DFT results

At the SevenNet-l3i5 (machine-learned potential) level, CrSb2Zr (space group P-3m1) (remark: not the ground state) shows a Voigt–Reuss–Hill shear modulus of 28.76 GPa, a Hill-averaged Young's modulus of 74.76 GPa, an elastic tensor component C11 of 93.13 GPa, an elastic tensor component C12 of 57.75 GPa, an elastic tensor component C13 of 50.88 GPa and an elastic tensor component C33 of 67.28 GPa. According to MACE-MPA-0 (machine-learned potential), Si2Sn (space group I-4m2) (cell parameters taken from GeSi2) has a Voigt–Reuss–Hill shear modulus of 16.96 GPa, a Hill-averaged Young's modulus of 48.99 GPa, an elastic tensor component C11 of 172.2 GPa, an elastic tensor component C12 of 122.5 GPa, an elastic tensor component C13 of 138.6 GPa and an elastic tensor component C33 of 164.0 GPa. At the LDA level, β-indium monoselenide shows a Voigt–Reuss–Hill shear modulus of 14.58 GPa, a Hill-averaged Young's modulus of 37.45 GPa, an elastic tensor component C11 of 70.80 GPa, an elastic tensor component C12 of 23.65 GPa and an elastic tensor component C13 of 13.10 GPa. At the PBE level, LaPd3Se4 (space group Pm-3n) (remark: doubtful) shows a Voigt–Reuss–Hill shear modulus of 24.86 GPa, a Hill-averaged Young's modulus of 67.93 GPa, an elastic tensor component C11 of 120.8 GPa, an elastic tensor component C12 of 66.80 GPa, an elastic tensor component C44 of 23.52 GPa and a VRH Poisson's ratio of 0.366. In the lab, GaAs (F-43m) shows a shear modulus of 46.6 GPa, a Young's modulus of 119 GPa (single crystal), a Poisson's ratio of 0.24, a longitudinal speed of sound of 5.24 km/s and a transverse speed of sound of 3.35 km/s (single crystal, 300 K, piezoelectrically active shear mode). According to SevenNet-0 (machine-learned potential), gallium arsenide (space group P6_3/mmc) has a Voigt–Reuss–Hill shear modulus of 5.38 GPa, a Hill-averaged Young's modulus of 15.70 GPa, a ΔE relative to the ZB phase of 326.9 meV per atom, a VRH Poisson's ratio of 0.459, a polycrystalline P-wave velocity of 3.426 km/s and a shear sound speed (polycrystalline) of 0.942 km/s. At the CHGNet 0.3.0 (machine-learned potential) level, rubidium hexafluorostannate (space group P-3m1) shows a Voigt–Reuss–Hill shear modulus of 8.32 GPa, a Hill-averaged Young's modulus of 21.74 GPa, an elastic tensor component C11 of 33.85 GPa, an elastic tensor component C12 of 15.55 GPa, an elastic tensor component C13 of 12.00 GPa and an elastic tensor component C33 of 24.49 GPa. At the MACE-MPA-0 (machine-learned potential) level, Li3Ni2O6Sb (space group C2/c) shows a Voigt–Reuss–Hill shear modulus of 56.61 GPa, a Hill-averaged Young's modulus of 143.7 GPa, a frequency of the highest optical mode at Γ in the computed cell of 638.7 cm-1, an energy per atom referenced to the C2/m-ordered phase with 67% unlike pairs of 77.58 meV per atom, a VRH Poisson's ratio of 0.269 and a polycrystalline P-wave velocity of 6.022 km/s. At the MACE-MPA-0 (machine-learned potential) level, AgTi2Zn (space group P4/mmm) shows a Voigt–Reuss–Hill shear modulus of 43.19 GPa, a Hill-averaged Young's modulus of 115.4 GPa, an elastic tensor component C11 of 154.6 GPa, an elastic tensor component C12 of 83.97 GPa, an elastic tensor component C13 of 105.2 GPa and an elastic tensor component C33 of 158.3 GPa. According to PET-OMat-S (machine-learned potential), CoFeNi5Pt (space group P4/mmm) has a Voigt–Reuss–Hill shear modulus of 91.91 GPa, a Hill-averaged Young's modulus of 235.9 GPa, an elastic tensor component C11 of 256.4 GPa, an elastic tensor component C12 of 146.0 GPa, an elastic tensor component C13 of 142.8 GPa and an elastic tensor component C33 of 255.7 GPa. At the EAM (force field) level, CoCuPt (space group I4mm) shows a Voigt–Reuss–Hill shear modulus of 53.92 GPa, a Hill-averaged Young's modulus of 146.5 GPa, an elastic tensor component C11 of 263.6 GPa, an elastic tensor component C12 of 117.0 GPa, an elastic tensor component C13 of 153.2 GPa and an elastic tensor component C33 of 190.2 GPa. At the PET-OMat-S+D3(BJ) (machine-learned potential) level, ordered GaTe0.5Se0.5 (space group P-6m2) shows a Voigt–Reuss–Hill shear modulus of 16.97 GPa, a Hill-averaged Young's modulus of 42.66 GPa, an elastic tensor component C11 of 77.74 GPa, an elastic tensor component C12 of 22.67 GPa, an elastic tensor component C13 of 11.46 GPa and an elastic tensor component C33 of 37.34 GPa. According to SevenNet-l3i5+D3(BJ) (machine-learned potential), CeCuGeH (space group P-3m1) has a Voigt–Reuss–Hill shear modulus of 42.98 GPa, a Hill-averaged Young's modulus of 113.8 GPa, an elastic tensor component C11 of 192.2 GPa, an elastic tensor component C12 of 87.28 GPa, an elastic tensor component C13 of 81.06 GPa and an elastic tensor component C33 of 118.8 GPa. At the rigid-ion Morse (force field) level, MgZn5O6 (space group P3m1) shows a Voigt–Reuss–Hill shear modulus of 37.59 GPa, a Hill-averaged Young's modulus of 103.8 GPa, an elastic tensor component C11 of 205.4 GPa, an elastic tensor component C12 of 135.2 GPa, an elastic tensor component C13 of 117.1 GPa and an elastic tensor component C33 of 168.0 GPa. At the SevenNet-l3i5 (machine-learned potential) level, ordered In0.5Ga0.5P (space group P3m1) shows a Voigt–Reuss–Hill shear modulus of 34.59 GPa, a Hill-averaged Young's modulus of 86.95 GPa, an elastic tensor component C11 of 104.8 GPa, an elastic tensor component C12 of 34.18 GPa, an elastic tensor component C13 of 33.61 GPa and an elastic tensor component C33 of 125.9 GPa. At the PET-MAD-S 1.6 (machine-learned potential) level, NbReV2Zr2 (space group C2/m) shows a Voigt–Reuss–Hill shear modulus of 56.81 GPa and a Hill-averaged Young's modulus of 149.9 GPa. At the PET-MAD-S 1.6 (machine-learned potential) level, InGa4P2As3 (space group R3m) shows a Voigt–Reuss–Hill shear modulus of 39.11 GPa, a Hill-averaged Young's modulus of 97.85 GPa, an elastic tensor component C11 of 123.8 GPa, an elastic tensor component C12 of 39.40 GPa, an elastic tensor component C13 of 31.31 GPa and an elastic tensor component C33 of 138.0 GPa. According to rigid-ion Morse (force field), ordered Mg0.5Zn0.5O (space group Pmn2_1) has a Voigt–Reuss–Hill shear modulus of 22.87 GPa and a Hill-averaged Young's modulus of 64.54 GPa. At the PET-MAD-S 1.6+D3(BJ) (machine-learned potential) level, HfPtS4 (space group P2/m) shows a Voigt–Reuss–Hill shear modulus of 24.59 GPa, a Hill-averaged Young's modulus of 61.19 GPa and a VRH Poisson's ratio of 0.244. Experiment gives Mn2SiO4 (Pnma) a shear modulus of 53.1 GPa (single crystal, 295 K, Brillouin spectroscopy). Experiment gives Mn2SiO4 (olivine, Pnma) a Poisson's ratio of 0.314 (single crystal, 298 K, Hill average of single-crystal constants, resonance). According to PET-OMat-S (machine-learned potential), manganese orthosilicate (space group Fd-3m) (remark: not the ground state) has a Voigt–Reuss–Hill shear modulus of 76.07 GPa, a Hill-averaged Young's modulus of 197.1 GPa, an elastic tensor component C11 of 248.3 GPa, an elastic tensor component C12 of 116.8 GPa, an elastic tensor component C44 of 83.88 GPa and a VRH Poisson's ratio of 0.295. At the SevenNet-0 (machine-learned potential) level, HfZr2SiO8 (space group C222) shows a Voigt–Reuss–Hill shear modulus of 48.84 GPa, a Hill-averaged Young's modulus of 134.7 GPa, a VRH Poisson's ratio of 0.379, a polycrystalline P-wave velocity of 6.780 km/s, a shear sound speed (polycrystalline) of 2.994 km/s and a Debye characteristic temperature from elastic data of 426.5 K. Measurements on CdTe (F-43m) find a shear modulus of 14 GPa (polycrystal, 298 K). Measurements on CdTe (zincblende, F-43m) find a Young's modulus of 37 GPa. According to SevenNet-l3i5 (machine-learned potential), hexagonal cadmium telluride has a Voigt–Reuss–Hill shear modulus of 11.26 GPa, a Hill-averaged Young's modulus of 30.64 GPa, an elastic tensor component C11 of 51.80 GPa, an elastic tensor component C12 of 31.22 GPa, an elastic tensor component C13 of 26.04 GPa and an elastic tensor component C33 of 60.28 GPa. At the PET-OMat-S (machine-learned potential) level, ordered HgS0.6Se0.4 (space group Cm) shows a Voigt–Reuss–Hill shear modulus of 15.67 GPa and a Hill-averaged Young's modulus of 42.15 GPa. According to PBE, AlGaNP (space group R3m) has a Voigt–Reuss–Hill shear modulus of 45.81 GPa, a Hill-averaged Young's modulus of 119.3 GPa, an elastic tensor component C11 of 152.2 GPa, an elastic tensor component C12 of 71.95 GPa, an elastic tensor component C13 of 59.77 GPa and an elastic tensor component C33 of 228.1 GPa. At the PET-MAD-S 1.6 (machine-learned potential) level, WMoN2 (space group P63/mmc) shows a Voigt–Reuss–Hill shear modulus of 162.7 GPa, a Hill-averaged Young's modulus of 414.5 GPa, an elastic tensor component C11 of 495.5 GPa, an elastic tensor component C12 of 200.7 GPa, an elastic tensor component C13 of 188.0 GPa and an elastic tensor component C33 of 618.7 GPa. At the PET-MAD-S 1.6 (machine-learned potential) level, C2NbSi (space group R3m) shows a Voigt–Reuss–Hill shear modulus of 98.34 GPa, a Hill-averaged Young's modulus of 253.2 GPa, an elastic tensor component C11 of 354.4 GPa, an elastic tensor component C12 of 77.98 GPa, an elastic tensor component C13 of 135.9 GPa and an elastic tensor component C33 of 391.8 GPa. According to PET-OMat-S (machine-learned potential), CoGePtSi (space group P4mm) has a Voigt–Reuss–Hill shear modulus of 54.51 GPa, a Hill-averaged Young's modulus of 148.0 GPa and a VRH Poisson's ratio of 0.358. At the MACE-MPA-0 (machine-learned potential) level, SnCSi2O8 (space group C2) shows a Voigt–Reuss–Hill shear modulus of 30.27 GPa and a Hill-averaged Young's modulus of 69.59 GPa. At the PET-MAD-S 1.6 (machine-learned potential) level, ordered W0.5Mo0.5O3 (space group P4/mmm) shows a Voigt–Reuss–Hill shear modulus of 116.2 GPa, a Hill-averaged Young's modulus of 296.3 GPa, an elastic tensor component C11 of 567.4 GPa, an elastic tensor component C12 of 45.90 GPa, an elastic tensor component C13 of 45.61 GPa and an elastic tensor component C33 of 564.0 GPa. According to PBE+D3(BJ), silver copper sulfide (space group Cmcm) has a Voigt–Reuss–Hill shear modulus of 17.40 GPa, a Hill-averaged Young's modulus of 46.98 GPa, a VRH Poisson's ratio of 0.350, a polycrystalline P-wave velocity of 3.417 km/s and a shear sound speed (polycrystalline) of 1.642 km/s. According to MACE-MPA-0 (machine-learned potential), Co3FeMn2Ni6 (space group Pmm2) has a Voigt–Reuss–Hill shear modulus of 96.69 GPa, a Hill-averaged Young's modulus of 246.6 GPa, a VRH Poisson's ratio of 0.275, a polycrystalline P-wave velocity of 6.064 km/s, a shear sound speed (polycrystalline) of 3.378 km/s and a Debye characteristic temperature from elastic data of 498.4 K. According to PET-OMat-S (machine-learned potential), Al2Sr (space group Fd-3m) (cell parameters taken from BaAl2) has a Voigt–Reuss–Hill shear modulus of 31.94 GPa, a Hill-averaged Young's modulus of 71.06 GPa, an elastic tensor component C11 of 67.90 GPa, an elastic tensor component C12 of 11.89 GPa, an elastic tensor component C44 of 34.87 GPa and a VRH Poisson's ratio of 0.112. At the PET-OMat-S (machine-learned potential) level, NdFeCuSi3 (space group P-6m2) shows a Voigt–Reuss–Hill shear modulus of 64.37 GPa, a Hill-averaged Young's modulus of 165.1 GPa, an elastic tensor component C11 of 190.6 GPa, an elastic tensor component C12 of 88.74 GPa, an elastic tensor component C13 of 75.62 GPa and an elastic tensor component C33 of 291.4 GPa.